First-principles data

## orthorhombic W2CoPtP2 (Pmn21), biaxially strained by -1% in the (001) plane
PBE results
electronic DOS in a window of about ±0.4 eV centered on the Fermi energy: 0.618 states/eV per atom
E(ε) − E(0): 3.419 meV per atom
average in-plane stress (tensile positive): -3.948 GPa

## wurtzite AlP, biaxially strained by -1% in the (0001) plane
PBE results
E(ε) − E(0): 2.408 meV per atom
average in-plane stress (tensile positive): -1.863 GPa

## rhombohedral La2TiGaO6 (R-3)
PBE results
remark: doubtful: the gap is so narrow that the bands may be inverted
me*: 1.92 mₑ

## CdS, 2D sheet
HSE06@PBE results
calculated band gap Eg: 1.6 eV

## GeS, sheet, -1.2% biaxial strain in its plane
PBE results
remark: doubtful: it relaxed to a cell whose proportions differ from the given one's by over 8%
conduction band minimum below the vacuum level: 3.4 eV

## rhombohedral InAlMgO4 (R3m)
HSE06+D4 results
calculated band gap Eg: 4.1 eV

## InGaSe2, 2D sheet, constrained to the InGaS2 lattice
PBE results
remark: doubtful
conduction band minimum below the vacuum level: 3.3 eV

## PbBVO5 (P31)
r2SCAN results
largest atomic spin magnetic moment: 0.000 μB

## In4Se3S, 2D sheet
PBE results
unit-cell edge length a: 4.044 angstrom
cell length b: 6.997 angstrom
average nearest-neighbor distance ⟨dNN⟩: 2.634 angstrom
height difference Δz between the highest and lowest atoms: 5.426 angstrom
shortest Se–neighbor distance in the first coordination shell: 2.671 angstrom
maximum first-shell Se–neighbour separation r_max: 2.687 angstrom

## W2SSe3, 2D sheet
HSE06 results
remark: doubtful
conduction band minimum below the vacuum level: 3.8 eV

## monoclinic ZrTiO4 (P2/c), biaxially strained by -1% in the (010) plane
rigid-ion Morse (force field) results
volume per atom: 13 Å3/atom

## rhombohedral BiSbSe2Te (R3m)
HSE06@PBE results
calculated minimum direct band gap: 0.704 eV
measured: BiSbSe2Te (alloy, R-3m): band gap 0.16 eV (300 K, onset of infrared transmittance)